Calculated properties

* wurtzite BN: GW (G0W0@LDA) calculated direct band gap 10.34 eV; vs observed: BN (hexagonal (h-BN), P63/mmc): smallest direct gap 6.4 eV (film, 300 K, photocurrent spectroscopy)
* KCaCO3F in No. 187: r²SCAN (remark: doubtful) mh* (harmonic average over directions) 1.529 m0
* tin germanide (SnGe) in No. 51, uniaxial ε_[100] = +1.6%, ε⊥ = 0: LAK strain energy per atom 2.163 meV per atom, uniaxial stress (tension positive) 1.371 GPa
* intermetallic Ti4Nb3Al9 in No. 123, (001) biaxial strain, ε = -2%: GGA-PBEsol DOS near EF (about ±0.4 eV) 0.630 states/eV per atom, average in-plane normal stress (+ tensile, − compressive) -4.811 GPa
* GaAlPSb in No. 25: GW (G0W0@PBEsol) (remark: doubtful: the step to a band edge, which was taken from another method's bands, may not hold here) calculated direct band gap 0.884 eV
* LiVO2 in R-3m: GGA-PBEsol volume per atom 8.2 Å³ per atom
* alpha-Al2S3 in P61, +2% biaxial strain in the (0001) plane: GGA-PBE relative change in the (0001) interplanar spacing -1.253 %
* Al2PSb in No. 115: PET-MAD-S 1.6 (machine-learned potential) lowest zone-center optical phonon frequency (negative if imaginary) 102.8 1/cm
* β-CuCl: GW (G0W0@LDA) calculated direct band gap 1.560 eV; vs observed: CuCl (F-43m): band gap 3.4 eV
* Sn5S2Se3 in No. 166: GGA-PBEsol enthalpy of formation -0.52 eV/atom
* GaAlO3 in Cm, +3% biaxial strain in the (100) plane: GGA-PBEsol mh* (harmonic average over directions) 3.687 m0, strain energy per atom 14.01 meV per atom, average in-plane normal stress (+ tensile, − compressive) 7.502 GPa
* Pb2CGe in P3m1: GGA-PBE DOS near EF (about ±0.2 eV) 0.436 states/eV per atom
* ilmenite MgTiO3, uniaxial ε_[11-20] = -3%, ε⊥ = 0: GGA-PBE (remark: doubtful: the k-points may have missed a band edge, or a crossing of bands) electron effective mass 3.53 m0
* Au2AlGaSe2Te2, 2D sheet: HSE06+D3(BJ) (remark: doubtful) ionisation energy 5.95 eV
* LuH3O3 in No. 173, (11-20) biaxial strain, ε = -1.5%: PET-MAD-S 1.6 (machine-learned potential) strain energy per atom 1.760 meV per atom, average in-plane normal stress (+ tensile, − compressive) -2.241 GPa
* TiSiN2O in Cm: PBE0 calculated direct band gap 4.199 eV
* InAlPSb in No. 25, shear strain of +3% between the [010] and [100] directions: MACE-MPA-0 (machine-learned potential) (remark: without LO-TO splitting) highest Γ-point phonon frequency 360 1/cm
* mercury zinc bromide (HgZnBr4), 2D sheet: PBE+D3(BJ) calculated direct band gap 2.102 eV
* K2SnBr6 in Fm-3m, at 2 GPa: GGA-PBE volume per atom 31.3 Å³ per atom
* In4PAs2Sb in No. 6, under uniaxial strain of -3% in the [010] direction: DFT-LDA cell parameter a 6.179 Å, b lattice parameter 4.174 Å, c-axis lattice parameter 8.640 Å, density ρ 5.676 g/cm^3, nearest-neighbor distance averaged over all atoms 2.590 Å, shortest bond length from In to its first coordination sphere 2.544 Å
* indium telluride (InTe) in No. 140, (001) biaxial strain, ε = +3%: GGA-PBE lowest zone-center optical phonon frequency (negative if imaginary) -33.97 1/cm
* Na3PS4 in No. 114, at 3 gigapascals: HSE06@PBE calculated band gap 3.08 eV; vs observed: Na3PS4 (P-421c) at ambient pressure: band gap 4.05 eV (powder, UV-vis diffuse reflectance)
* h-ScN in No. 194: PET-MAD-S 1.6 (machine-learned potential) volume per atom 13.3 Å³ per atom; vs observed: ScN (Fm-3m): volume 11.39 Å³/atom (diffraction)
* Co2Pd2GeSi3 in No. 6: GGA-PBEsol density ρ 7.635 g/cm^3, nearest-neighbor distance averaged over all atoms 2.312 Å, cell parameter a 5.390 Å, b lattice parameter 3.302 Å, c-axis lattice parameter 5.961 Å, β (conventional cell) 90.90 deg